First-principles data

Calculations on VCaSrO3 [P2/c] (2 + 2 superlattice) with GGA-PBEsol (remark: not the ground state) yield a volume of 12.9 Å³ per atom. Calculations on cubic AlLaO3 [Pm-3m] with GGA-PBEsol yield a volume of 10.7 Å³ per atom. In experiments on AlLaO3 (Pm-3m), the volume is 11.08 Å³/atom (diffraction).